Simulation summary

Zr₂La₂O₇ in Fd3̄m, #227 was studied in PBEsol, Reuss's bound at 300 K, where its bulk modulus in the Reuss approximation at 300 K calculated with the PBEsol functional equals 162 GPa. In the lab, it shows a bulk modulus of 168 GPa (powder, synchrotron XRD in a diamond anvil cell).